DFT results

Task: estimate the r²SCAN+D3(BJ) result for C14H12O8S4 (P-1) (+0.5% uniaxial deformation along [001]).
Answer: computed VBM–CBM gap 0.91 eV

Task: estimate the PBEsol result for intermetallic Mg6Pt8ZnCd (Cmmm).
Answer: average DOS within approximately ±0.4 eV of the Fermi level 0.234 states/eV per atom

Q: What does r2SCAN give for corundum-type Mg4Ta2O9 (external pressure of 6 GPa) (remark: doubtful)?
A: The harmonic mean of the directional hole effective masses is 1.296 m0.

Q: What does TASK give for the lutetium sulfide Lu2S3 (R-3m)?
A: The computed VBM–CBM gap is 3.36 eV.
As measured, Lu2S3 (R-3c) has a band gap of 3.44 eV (295 K, optical absorption edge).

Q: What does vdW-DF2 give for NbAg2 (Immm)?
A: The average DOS within approximately ±0.2 eV of the Fermi level is 0.697 states/eV per atom.

Q: What does PET-MAD-S 1.6 (machine-learned potential) give for the palladium lead antimonide Pd5PbSb (P4/mmm)?
A: The V/N is 17.9 Å³/atom.

Q: What does LDA give for Hf2TaS2Se4 (Cm)?
A: The average DOS within approximately ±0.2 eV of the Fermi level is 0.314 states/eV per atom.

Q: What does HSE06 give for InAl5P2As4 (P3m1) (at 1.5 GPa)?
A: The V/N is 22.5 Å³/atom.